Benchmark for TiCo (Pm-3m)

### Young's modulus
| source | value | notes |
|---|---|---|
| PET-OMat-S (machine-learned potential) | 163.1 GPa | calculated |
| DFT-PBEsol | 143.6 GPa | calculated |
| DFT-r2SCAN | 222.7 GPa | calculated |
| DFT-PBE | 176.8 GPa | calculated |
| EAM (force field) | 83.49 GPa | calculated |
| lab | 143 GPa | - |

### Debye temperature
| source | value | notes |
|---|---|---|
| DFT-PBEsol | 394.1 K | calculated |
| DFT-PBE | 450.9 K | calculated |
| PET-OMat-S (machine-learned potential) | 428.8 K | calculated |
| DFT-r2SCAN | 507.6 K | calculated |
| EAM (force field) | 304.6 K | calculated |
| lab | 400 K | from elastic constants, quoted from Siethoff |

### Lattice constant a
| source | value | notes |
|---|---|---|
| DFT-PBEsol | 2.937 Å | calculated |
| lab | 2.992 Å | X-ray diffraction |
| lab | 2.995 Å | CsCl type |
| lab | 2.996 Å | CsCl type (B2) |